DFT results

1. KCaZrNbO6 (space group F-43m): GGA-PBEsol cell parameter a 8.091 angstrom, volumetric mass density 4.506 g cm⁻³, average nearest-neighbor distance 2.161 angstrom
2. tetragonal AuCdSb (space group No. 129), at 4 GPa: LDA cell parameter a 4.964 angstrom, c lattice constant 5.524 angstrom, volumetric mass density 10.52 g cm⁻³, average nearest-neighbor distance 2.762 angstrom, shortest bond length from Sb to its first coordination sphere 2.762 angstrom, d_max from Sb to its first coordination shell 2.927 angstrom
3. GdYN2 (space group P-6m2): GGA-PBEsol cell parameter a 4.013 angstrom, c lattice constant 4.909 angstrom, volumetric mass density 6.650 g cm⁻³, average nearest-neighbor distance 2.317 angstrom, shortest bond length from N to its first coordination sphere 2.317 angstrom, d_max from N to its first coordination shell 2.454 angstrom
4. α-germanium(II) telluride (space group No. 160): LDA cell parameter a 4.131 angstrom, c lattice constant 10.36 angstrom, volumetric mass density 6.513 g cm⁻³, average nearest-neighbor distance 2.815 angstrom; vs experimental value: a = 4.19, c = 10.6 Å (rhombohedrally distorted NaCl type), density = 6.14 g/cm³
5. MnFeAs (space group P4/nmm), +1% biaxial strain in the (001) plane: GGA-PBEsol cell parameter a 3.693 angstrom, c lattice constant 5.731 angstrom, volumetric mass density 7.888 g cm⁻³, average nearest-neighbor distance 2.371 angstrom, shortest bond length from Fe to its first coordination sphere 2.342 angstrom, d_max from Fe to its first coordination shell 2.623 angstrom; vs experimental value: unstrained MnFeAs (P4/nmm): a = 3.743, c = 5.995 Å (diffraction)
6. tetragonal Ir2NbTa (space group No. 123), -1.6% equibiaxial strain in (001): GGA-PBEsol cell parameter a 2.802 angstrom, c lattice constant 7.815 angstrom, volumetric mass density 17.82 g cm⁻³, average nearest-neighbor distance 2.780 angstrom, shortest bond length from Ta to its first coordination sphere 2.777 angstrom, d_max from Ta to its first coordination shell 2.802 angstrom
7. trigonal Cd2SSe (space group No. 156), uniaxially strained by +2% along [0001]: GGA-PBE cell parameter a 4.265 angstrom, c lattice constant 7.146 angstrom, volumetric mass density 4.953 g cm⁻³, average nearest-neighbor distance 2.610 angstrom, shortest bond length from Se to its first coordination sphere 2.664 angstrom, d_max from Se to its first coordination shell 2.708 angstrom
8. LiAlPI (space group P63mc), +1% biaxial strain in the (0001) plane: GGA-PBEsol cell parameter a 4.293 angstrom, c lattice constant 13.13 angstrom, volumetric mass density 3.039 g cm⁻³, average nearest-neighbor distance 2.431 angstrom, shortest bond length from Li to its first coordination sphere 2.483 angstrom, d_max from Li to its first coordination shell 2.483 angstrom
9. MoVS4 (space group P-6m2), -1% uniaxial strain along [1-100]: PBE+D3(BJ) cell parameter a 3.122 angstrom, c lattice constant 11.83 angstrom, volumetric mass density 4.548 g cm⁻³, average nearest-neighbor distance 2.361 angstrom, shortest bond length from V to its first coordination sphere 2.333 angstrom, d_max from V to its first coordination shell 2.341 angstrom
10. tetragonal barium ferroniobate (space group No. 123), +1.5% equibiaxial strain in (001): GGA-PBEsol cell parameter a 4.053 angstrom, c lattice constant 8.141 angstrom, volumetric mass density 6.450 g cm⁻³, average nearest-neighbor distance 2.150 angstrom, shortest bond length from O to its first coordination sphere 1.950 angstrom, d_max from O to its first coordination shell 2.121 angstrom
11. rhombohedral indium(II) telluride (space group No. 160), -1.2% equibiaxial strain in (0001): PBE+D3(BJ) cell parameter a 4.257 angstrom, c lattice constant 26.18 angstrom, volumetric mass density 5.878 g cm⁻³, average nearest-neighbor distance 2.807 angstrom, shortest bond length from Te to its first coordination sphere 2.838 angstrom, d_max from Te to its first coordination shell 2.842 angstrom; vs experimental value: unstrained InTe (tetragonal, I4/mcm): density = 6.29 g/cm³
12. cubic MnO4Tl2 (space group No. 227): PBE+U cell parameter a 9.451 angstrom
13. tetragonal NbO6Sr2Ti (space group No. 123), -0.5% equibiaxial strain in (001): GGA-PBEsol cell parameter a 5.563 angstrom, c lattice constant 3.981 angstrom, volumetric mass density 5.554 g cm⁻³, average nearest-neighbor distance 2.130 angstrom, shortest bond length from Nb to its first coordination sphere 1.979 angstrom, d_max from Nb to its first coordination shell 1.990 angstrom
14. 1T-HfSe2 (space group P-3m1), +0.75% biaxial strain in the (0001) plane: PBE+D3(BJ) cell parameter a 3.743 angstrom, c lattice constant 6.049 angstrom, volumetric mass density 7.612 g cm⁻³, average nearest-neighbor distance 2.675 angstrom, shortest bond length from Hf to its first coordination sphere 2.675 angstrom, d_max from Hf to its first coordination shell 2.675 angstrom; vs experimental value: unstrained HfSe2 (1T, P-3m1): a = 3.76 Å (single crystal, 20 K, electron diffraction in EELS spectrometer); unstrained HfSe2 (P-3m1): density = 7.46 g/cm³
15. orthorhombic NbP2Ta (space group No. 25), uniaxially strained by +1% along [010]: GGA-PBEsol cell parameter a 3.304 angstrom, lattice parameter b 3.349 angstrom, c lattice constant 11.25 angstrom, volumetric mass density 8.963 g cm⁻³, average nearest-neighbor distance 2.516 angstrom, shortest bond length from Nb to its first coordination sphere 2.514 angstrom
16. orthorhombic lead zirconate titanate 50/50 (space group No. 25): LDA cell parameter a 3.982 angstrom, lattice parameter b 7.885 angstrom, c lattice constant 4.205 angstrom, volumetric mass density 8.170 g cm⁻³, average nearest-neighbor distance 2.026 angstrom
17. rhombohedral Al2Mo3Nb3 (space group No. 155): GGA-PBEsol cell parameter a 7.122 angstrom, c lattice constant 8.687 angstrom, volumetric mass density 8.101 g cm⁻³, average nearest-neighbor distance 2.584 angstrom
18. SrGe2V2O8 (space group P-3c1): PBE+U cell parameter a 5.530 angstrom, c lattice constant 16.12 angstrom
19. 2H-germanium, uniaxially strained by +3% along [11-20]: GGA-PBE cell parameter a 4.067 angstrom, c lattice constant 6.668 angstrom, volumetric mass density 4.963 g cm⁻³, average nearest-neighbor distance 2.493 angstrom, shortest bond length from Ge to its first coordination sphere 2.493 angstrom, d_max from Ge to its first coordination shell 2.517 angstrom; vs experimental value: Ge (P63/mmc): a = 3.986, c = 6.577 Å (nanostructure, synchrotron X-ray diffraction); unstrained Ge (cubic, Fd-3m): density = 5.323 g/cm³ (298 K)
20. antiferrodistortive strontium titanium trioxide, +0.75% equibiaxial strain in (001): GGA-PBEsol cell parameter a 5.537 angstrom, c lattice constant 7.776 angstrom, volumetric mass density 5.112 g cm⁻³, average nearest-neighbor distance 2.095 angstrom, shortest bond length from O to its first coordination sphere 1.944 angstrom, d_max from O to its first coordination shell 1.963 angstrom; vs experimental value: unstrained SrTiO3 (I4/mcm): a = 5.507, c = 7.796 Å (50 K); unstrained SrTiO3 (Pm-3m): density = 5.13 g/cm³ (synthetic)
21. K4SrSe2F2 (space group P4/mmm): PBE+D3(BJ) cell parameter a 4.703 angstrom, c lattice constant 14.62 angstrom, volumetric mass density 2.258 g cm⁻³, average nearest-neighbor distance 2.765 angstrom, shortest bond length from K to its first coordination sphere 2.515 angstrom, d_max from K to its first coordination shell 2.515 angstrom
22. ZrVTe8 (space group P422), -1% uniaxial strain along [110]: GGA-PBEsol cell parameter a 6.406 angstrom, c lattice constant 6.907 angstrom, volumetric mass density 6.813 g cm⁻³, average nearest-neighbor distance 2.825 angstrom, shortest bond length from Te to its first coordination sphere 2.813 angstrom, d_max from Te to its first coordination shell 2.936 angstrom
23. Ti2NbCN2 (space group Amm2), -1% biaxial strain in the (100) plane: r²SCAN cell parameter a 4.349 angstrom, lattice parameter b 4.286 angstrom, c lattice constant 12.85 angstrom, volumetric mass density 6.340 g cm⁻³, average nearest-neighbor distance 2.114 angstrom, shortest bond length from C to its first coordination sphere 2.106 angstrom
24. Ta2Nb3TiC6 (space group Pm), -2.4% uniaxial strain along [010]: r²SCAN cell parameter a 5.479 angstrom, lattice parameter b 3.076 angstrom, c lattice constant 7.763 angstrom, volumetric mass density 9.655 g cm⁻³, average nearest-neighbor distance 2.199 angstrom, shortest bond length from Ta to its first coordination sphere 2.197 angstrom